Computed values

PBEsol run on NiCu2Sn4 (R-3m), Co substituting for Cu, 1 in 8 finished: density of states within about 0.4 eV of the Fermi level = 0.425 states/eV per atom
r2SCAN-L run on Co5 Pt1 Ta1 Ti1 (Pmm2) finished: density of states within about 0.4 eV of the Fermi level = 0.946 states/eV per atom
HSE06 run on Ag1 Ge3 La2 Zn4 (P-4m2), neutral zinc vacancy (VZn) (site 1 of 3), supercell of 30 atoms finished: density of states within about 0.4 eV of the Fermi level = 0.267 states/eV per atom
BEEF-vdW run on Sc4Pt2AgCu (R-3m), neutral Ag-on-Cu antisite, 32-atom cell finished: density of states within about 0.4 eV of the Fermi level = 0.758 states/eV per atom
r2SCAN+SOC run on Co1 Pt1 Ru1 V1 (Pmmm), neutral platinum on the vanadium site (Pt_V), supercell of 32 atoms finished: density of states within about 0.4 eV of the Fermi level = 0.867 states/eV per atom
BEEF-vdW run on Co2FeSi (Fm-3m) finished: density of states within about 0.4 eV of the Fermi level = 1.054 states/eV per atom, spin polarisation near the Fermi level = -66.77 %, largest spin moment on one atom = 2.790 μB [experiment: ordered moment 2.6 μB (L2_1 full Heusler, for Fe, 300 K, XMCD at L2)]
r2SCAN run on Ti5TaC5 (P-1) finished: density of states within about 0.4 eV of the Fermi level = 0.347 states/eV per atom
AM05 run on B11 TiAu (P4/nmm), rhenium dopant on a titanium site (ReTi), substitution level 1/16 finished: density of states within about 0.4 eV of the Fermi level = 0.657 states/eV per atom
PBEsol run on Au1 Co1 Sn2 (P-3m1) finished: density of states within about 0.4 eV of the Fermi level = 0.589 states/eV per atom, shear modulus (Hill average) = 48.00 GPa, Young's modulus (Hill average) = 127.2 GPa, elastic constant C11 = 169.0 GPa, elastic constant C12 = 98.85 GPa, elastic constant C13 = 82.49 GPa
HSE06 run on B1 Ni2 (I4/mcm), aluminum dopant on a boron site (AlB), 12.5% Al doping finished: density of states within about 0.4 eV of the Fermi level = 0.382 states/eV per atom
r2SCAN+SOC run on La2YPt2 (P4/mbm), neutral Y vacancy, 30-atom cell finished: density of states within about 0.4 eV of the Fermi level = 0.835 states/eV per atom
r2SCAN+SOC run on Ti4SnSiN2 (P-6m2), C substituting for N, 1 in 8 finished: density of states within about 0.4 eV of the Fermi level = 0.532 states/eV per atom
r2SCAN run on Al5 Mo1 Nb1 Pt1 (Pmm2) finished: density of states within about 0.4 eV of the Fermi level = 0.422 states/eV per atom
N12 run on Sc2Rh5B2Si (P4/mbm), C substituting for B, 1 in 8 finished: density of states within about 0.4 eV of the Fermi level = 0.299 states/eV per atom
r2SCAN run on Au1 Mn1 Pd14 (P4/mmm), neutral palladium vacancy (VPd) (site 2 of 5), supercell of 32 atoms finished: density of states within about 0.4 eV of the Fermi level = 1.091 states/eV per atom, spin polarisation near the Fermi level = -23.08 %, net spin moment of the cell = 17.38 μB, largest spin moment on one atom = 4.351 μB
mBEEF run on Cr1 Fe2 Ni5 (I4/mmm), neutral iron on the nickel site (FeNi) (next to 4 Fe and 8 Ni), supercell of 32 atoms finished: density of states within about 0.4 eV of the Fermi level = 0.846 states/eV per atom, spin polarisation near the Fermi level = -2.04 %, net spin moment of the cell = 46.06 μB, largest spin moment on one atom = 2.876 μB